Calculated properties

lepidocrocite (HFeO2) [Cmcm, #63] by r2SCAN (remark: not the ground state; doubtful: the cell's symmetry or starting geometry may have kept it from a lower structure) -> lattice constant b 11.78 angstrom, calculated density 4.211 g/cm^3, average nearest-neighbor distance 1.599 angstrom; vs measured: a = 3.06, b = 12.51, c = 3.87 Å (diffraction, on the paper's own axes), density 4 g/cm³ (lepidocrocite, specific gravity of mineral)
AuAlF4 [Cmmm] by PBEsol (remark: doubtful) -> direction-averaged hole mass mh (harmonic mean) 1.761 m₀
D022 VAl3 [I4/mmm, #139], (001) plane strained biaxially by +3.6%, remaining dimensions unchanged by r2SCAN -> computed Eg 0.00 eV
Al2NP [R3m] by PET-OMat-S+D3(BJ) (machine-learned potential) (remark: without LO-TO splitting) -> highest optical phonon frequency at Γ 650 cm-1
monoclinic GeSO3 [P21/m, #11] by PBEsol -> formation energy per atom -1.18 eV per atom
tetragonal SmLaSb2Te2 [P4mm, #99] by PBEsol -> unit-cell parameter a 4.341 angstrom, c lattice constant 9.301 angstrom, calculated density 7.467 g/cm^3, average nearest-neighbor distance 3.140 angstrom, shortest La nearest-neighbour distance 3.189 angstrom, d_max from La to its first coordination shell 3.402 angstrom
trigonal Pd4Au3Ag2In3 [P-3m1, #164], 12 GPa by vdW-DF-cx -> electronic density of states near the Fermi level (within about 0.4 eV) 0.314 states/eV per atom
monoclinic ordered Ta0.5Nb0.5P [Pc, #7], (001) biaxial strain, ε = +0.75% by SevenNet-0 (machine-learned potential) -> E(ε) − E(0) 1.771 meV atom⁻¹, mean in-plane stress σ∥ (positive = tensile) 2.348 GPa
tetragonal V2H [I41/amd, #141] by r2SCAN -> cell volume per atom 9.5 Å3/atom
tetragonal Sr5Si3 [I4/mcm, #140] by MACE-MPA-0 (machine-learned potential) -> formation energy per atom -0.40 eV per atom; vs measured: formation enthalpy -350 kJ/mol (powder, 298 K, Knudsen effusion mass spectrometry and weight loss)
rhombohedral CrCl3 [R-3, #148], same cell size and shape as CrBr3 by r2SCAN+rVV10 -> minimum optical phonon frequency ω_min at the Γ point (imaginary modes negative) 101.9 cm-1
trigonal InPO4 [P3121, #152] by r2SCAN (remark: doubtful: it includes the strain energy of another functional's geometry) -> formation energy per atom -2.20 eV per atom
tetragonal Sr3Ti2SnO9 [P4/mmm, #123], -1.2% [100] uniaxial strain by rigid-ion Morse (force field) -> E(ε) − E(0) 1.186 meV atom⁻¹, uniaxial stress (+ tensile, − compressive) -2.555 GPa
trigonal MoReSn2S8 [P3m1, #156], (0001) plane strained biaxially by -3%, remaining dimensions unchanged by PBE -> electronic density of states near the Fermi level (within about 0.4 eV) 0.296 states/eV per atom
monoclinic IrAgCdSn [P21, #4] by PET-OMAD-S (machine-learned potential) -> compression modulus 121 GPa
monoclinic HfZr2TiO8 [P2, #3], [010]–[001] shear strain: +2.25% by PBE -> computed Eg 3.00 eV